First-principles data

Within B3LYP, LiI (Fm-3m) is found to have an electronic contribution to the dielectric constant of 3.64. Experiment gives it an electronic permittivity of 3.8 (tabulated). Al2BeO4 (Pnma, orthorhombic) was studied in r²SCAN+D3, where its electronic contribution to the dielectric constant equals 2.98. Li2SO4·H2O (P2_1, monoclinic) was studied in r²SCAN0, where its electronic contribution to the dielectric constant equals 2.11. Within r²SCAN with independent particles and G0W0's gap, X2 phase Y2SiO5 (structure relaxed at the r²SCAN level) is found to have an electronic contribution to the dielectric constant of 3.02. Measurements on it find an electronic permittivity of 3.11 (least principal value, infrared generalized ellipsometry).